Experiment gives GeO2 (P3121) a band gap of 6.6 eV (hexagonal, quartz type). With LAK, we obtain for alpha-quartz GeO2 in P3121 a calculated widest gap near the Fermi level of 4.289 eV and a calculated gap between filled and empty levels of 4.289 eV.
Calculations on Te$_{\mathrm{Se}}$ in orthorhombic MgCdSSe in #26 (site fraction 1/8) with HSE06 hybrid DFT yield a calculated widest gap near the Fermi level of 2.685 eV and a calculated gap between filled and empty levels of 2.685 eV.
With HSE06 hybrid DFT, we obtain for a neutral O vacancy (site 1 of 3) in YCrO4F in C2/m (28-atom cell) a calculated widest gap near the Fermi level of 2.545 eV, a calculated gap between filled and empty levels of 2.545 eV, a net spin moment of the cell of 2 μB and a largest spin moment on one atom of 1.503 μB.
With HSE06 hybrid DFT, we obtain for Na2TiTeO6 in R-3 a calculated widest gap near the Fermi level of 3.599 eV and a calculated gap between filled and empty levels of 3.599 eV.
Calculations on neutral v$_{\mathrm{O}}$ in tetragonal Al$_{2}$CO in #115 (32-site supercell) with MS1 yield a calculated widest gap near the Fermi level of 1.470 eV and a calculated gap between filled and empty levels of 1.470 eV.
When CuInS2 (chalcopyrite, I-42d) is measured, the band gap is 1.5 eV (298 K). Calculations on CuAu-ordered CuInS2 in P-4m2 with CAM-B3LYP yield a calculated widest gap near the Fermi level of 3.920 eV and a calculated gap between filled and empty levels of 3.920 eV.
Calculations on triclinic In$_{5}$Al$_{2}$Sb$_{7}$ in #1 with SCAN+rVV10 yield a calculated widest gap near the Fermi level of 0.225 eV and a calculated gap between filled and empty levels of 0.225 eV.
Calculations on monoclinic Sn$_{3}$Ge$_{5}$Si$_{4}$ in #8 with HSE06 hybrid DFT yield a calculated widest gap near the Fermi level of 0.238 eV and a calculated gap between filled and empty levels of 0.238 eV.
With HSE06 hybrid DFT, we obtain for a neutral Rh interstitial in BaRhBiO6 in P312 (27-atom cell) (remark: doubtful) a calculated widest gap near the Fermi level of 0.958 eV.
Experiment gives MgSiAs2 (I-42d) a band gap of 1.83 eV. Calculations on chalcopyrite MgSiAs$_{2}$ in #122 with vdW-DF-cx yield a calculated widest gap near the Fermi level of 1.163 eV and a calculated gap between filled and empty levels of 1.163 eV.
Calculations on neutral v$_{\mathrm{Sn}}$ in rhombohedral SnGe$_{3}$Si$_{2}$N$_{8}$ in #166 (56-site supercell) with HLE17 yield a calculated widest gap near the Fermi level of 0.605 eV and a calculated gap between filled and empty levels of 0.000 eV.
With r2SCAN meta-GGA, we obtain for neutral Cd$_{\mathrm{Te}}$ (site 2 of 2) in rhombohedral Cd$_{7}$Se$_{5}$Te$_{2}$ in #160 (42-site supercell) a calculated widest gap near the Fermi level of 0.417 eV and a calculated gap between filled and empty levels of 0.417 eV.
With DD-r2SCANH, we obtain for neutral v$_{\mathrm{P}}$ (next to 3 Al and 1 Ga) in trigonal InGa$_{2}$Al$_{3}$P$_{6}$ in #156 (48-site supercell) (remark: doubtful) a calculated widest gap near the Fermi level of 0.550 eV, a net spin moment of the cell of 0.500 μB and a largest spin moment on one atom of 0.051 μB.
With HSE06 hybrid DFT, we obtain for an atomically thin sheet of Hf$_{3}$Zr$_{2}$S$_{4}$Se$_{6}$ a calculated widest gap near the Fermi level of 1.423 eV and a calculated gap between filled and empty levels of 1.423 eV.
With DFT (PBEsol), we obtain for rhombohedral MgPbF$_{6}$ in #148 a calculated widest gap near the Fermi level of 4.667 eV and a calculated gap between filled and empty levels of 3.281 eV.
As measured, undoped GeSe2 (amorphous) has an optical gap of 2.25 eV. With TM, we obtain for Re$_{\mathrm{Ge}}$ (site 1 of 2) in orthorhombic GeSe$_{2}$ in #43 (site fraction 1/12) a calculated widest gap near the Fermi level of 0.441 eV and a calculated gap between filled and empty levels of 0.441 eV.
Calculations on neutral S$_{\mathrm{Se}}$ in trigonal ordered HfS$_{1.5}$Se$_{0.5}$ in #156 (24-site supercell) with GW (G0W0 from PBEsol) yield a calculated widest gap near the Fermi level of 1.612 eV and a calculated gap between filled and empty levels of 1.612 eV.
With DD-RSH-CAM, we obtain for monoclinic Li$_{2}$ThTl$_{2}$S$_{4}$ in #12 a calculated widest gap near the Fermi level of 2.857 eV and a calculated gap between filled and empty levels of 2.857 eV.
When In0.25Ga0.75As (alloy, F-43m) is measured, the band gap is 1.18 eV (film, strained on GaAs, optical measurement). With r2SCAN meta-GGA, we obtain for a neutral As-on-In antisite in InGa3As4 in Pmm2 (32-atom cell) a calculated widest gap near the Fermi level of 0.296 eV and a calculated gap between filled and empty levels of 0.296 eV.
With HSE06 hybrid DFT, we obtain for monoclinic CsKMgPb in #6 a calculated widest gap near the Fermi level of 0.236 eV and a calculated gap between filled and empty levels of 0.236 eV.
Calculations on Zr substituting for Ti in MnTiVSe4 in P1 (1 in 4) with HSE06 hybrid DFT yield a calculated widest gap near the Fermi level of 0.967 eV, a calculated gap between filled and empty levels of 0.967 eV, a net spin moment of the cell of 0.000 μB and a largest spin moment on one atom of 4.524 μB.
Calculations on neutral O$_{\mathrm{i}}$ in orthorhombic Al$_{5}$N$_{3}$O$_{3}$ in #25 (44-site supercell) with AM05 yield a calculated widest gap near the Fermi level of 3.270 eV and a calculated gap between filled and empty levels of 3.270 eV.
Calculations on GaAl3P3As in Cm with HSE06 hybrid DFT yield a calculated widest gap near the Fermi level of 2.119 eV and a calculated gap between filled and empty levels of 2.119 eV.
With DFT (PBEsol), we obtain for neutral v$_{\mathrm{Sr}}$ (site 2 of 2) in monoclinic NaSr$_{2}$LaS$_{4}$ in #10 (32-site supercell) a calculated widest gap near the Fermi level of 1.616 eV and a calculated gap between filled and empty levels of 0.000 eV.